Q: What does r²SCAN give for Al2AsSb in I-42d (+2.4% biaxial strain in the (001) plane, other dimensions held)?
A: The strain energy per atom is 13.09 meV per atom and the half-trace of the in-plane stress tensor (compression negative) is 3.198 GPa.

When unstrained B1 Fe1 (Pnma) is measured, the volume is 8.23 Å³/atom (300 K, diffraction).
Q: What does mBEEF give for B1 Fe1 in Cmcm, No. 63 (-1.2% (001) biaxial strain)?
A: The atomic volume is 7.8 Å^3/atom.

Q: What does r²SCAN+rVV10 give for Co4 Ga3 Ge1 in P4/mmm, No. 123?
A: The magnetic moment is 0.29 μB per atom.

Q: What does GGA-PBEsol give for Hf1 O8 Sr6 in Fm-3m, No. 225?
A: The atomic volume is 17.1 Å^3/atom.